PBEsol gives ScZrRuPt [F-43m, #216] a density of states within about 0.2 eV of the Fermi level of 0.738 states/eV per atom and a mean Fermi velocity of 4.459 10⁵ m/s.
PBEsol predicts that Nb2ZrC3 [Immm] has a calculated band gap of 0.00 eV.
PBEsol predicts that Au4In7Pd [P-43m] has a formation energy of -0.20 eV per atom.
HSE06 gives MgGdCu2 [Fm-3m, #225] a calculated band gap of 0.00 eV.
HSE06 gives YTiB4 [Immm] (remark: doubtful: it includes the strain energy of another functional's geometry) a formation energy of -0.75 eV per atom.
MACE-MPA-0 (machine-learned potential) gives ZnLaYAl [F-43m, #216] a shear modulus (Hill average) of 30.10 GPa, a Young's modulus (Hill average) of 75.95 GPa, an elastic constant C11 of 77.53 GPa, an elastic constant C12 of 40.82 GPa, an elastic constant C44 of 41.94 GPa and a Poisson's ratio (Hill average) of 0.261.
SevenNet-l3i5 (machine-learned potential) gives Mo3W5 [C2] (remark: without LO-TO splitting) a highest zone-center phonon frequency of 225 cm⁻¹.
PBEsol predicts that Mg3BN3 [P63/m, #176] (under an applied pressure of 3 GPa) (remark: without LO-TO splitting) has a highest zone-center phonon frequency of 1027 cm⁻¹.
BEEF-vdW gives SrPd2In [R-3m, #166] a density of states within about 0.2 eV of the Fermi level of 0.483 states/eV per atom and a mean Fermi velocity of 7.126 10⁵ m/s.
HISS+SOC gives Rb2Li4PSb [Pmm2, #25] a calculated band gap of 1.39 eV.
ωB97X predicts that B2NAs [P-4m2] (at 5 GPa) has a calculated band gap of 5.57 eV.
PBEsol predicts that Ca3Nb2O8 [R-3m, #166] (remark: doubtful: the cell is unstable against strain in DFT) has an elastic constant C11 of 109.0 GPa, an elastic constant C12 of 62.41 GPa, an elastic constant C13 of 82.94 GPa, an elastic constant C33 of 254.6 GPa and an elastic constant C44 of -114.7 GPa.
r2SCAN predicts that Mn6MoW2 [Fmmm, #69] (remark: doubtful) has a volume of 14.2 Å³ per atom.
r2SCAN predicts that Ge9Si5 [R3m, #160] has a calculated smallest direct gap of 0.912 eV.
r2SCAN predicts that Nb3W2Al [P4/mmm, #123] (at the lattice parameters of V3W2Al) has a resistivity at 300 K of 18.0 μΩ cm.
PBEsol predicts that PbSbO2I [I4mm] has a formation energy of -1.20 eV per atom.
r2SCAN predicts that Ba2IrNiO6 [Fm-3m, #225] has an elastic Debye temperature of 436.4 K.
SevenNet-l3i5 (machine-learned potential) gives RbMgZnBO3Br2 [R3, #146] a bulk modulus of 23 GPa.
r2SCAN predicts that Si7C [I-42m, #121] has an elastic Debye temperature of 740.4 K.
PBEsol gives CsTe [Pbam, #55] a calculated smallest direct gap of 1.107 eV.
HSE06 gives Ir2Au [Fd-3m] (on the lattice of Ni2Au) a calculated band gap of 0.00 eV.
PBEsol+DMFT gives MgFeO2 [P4/mmm, #123] a largest lasting moment of a d shell in the paramagnet of 3.839 μB and a largest instantaneous moment of a d shell of 3.859 μB.
PBEsol gives Nb6GePt [Pm-3] a formation energy of -0.36 eV per atom.
PBEsol predicts that ordered PbSi0.5Ge1.5 [Cm, #8] has a density of states within about 0.2 eV of the Fermi level of 0.115 states/eV per atom.
TASK gives Cs2RbTlCl4 [I4/mmm, #139] a hole mass (harmonic mean over directions) of 1.064 m_e.
r2SCAN gives HfTi4Mn [P-1] a density of states within about 0.4 eV of the Fermi level of 0.839 states/eV per atom and a highest zone-centre vibration of the computed cell of 299.4 cm⁻¹.
HSE06 predicts that LiVI3 [P63/mmc, #194] (remark: not the ground state) has a largest spin moment on one atom of 2.802 μB.
PBEsol predicts that InGa4P4Sb [R3m, #160] ([11-20]–[1-100] shear strain: +4.5%) (remark: without LO-TO splitting) has a highest zone-center phonon frequency of 366 cm⁻¹.
HSE06 gives In4LaCd [P4/mmm, #123] a density of states within about 0.2 eV of the Fermi level of 0.513 states/eV per atom.
SevenNet-0+D3(BJ) (machine-learned potential) gives monoclinic Y2O3 [C2/m] a volume of 13.9 Å³ per atom. When Y2O3 (Ia-3) is measured, the volume is 14.87 Å³/atom (diffraction).
r2SCAN gives LiBa2TiO6 [Fm-3m] (remark: doubtful: two programs disagree under PBEsol) a net magnetic moment of 0.30 μB per atom.
vdW-DF2 gives TiSTe [C2/m] a formation energy of -1.06 eV per atom.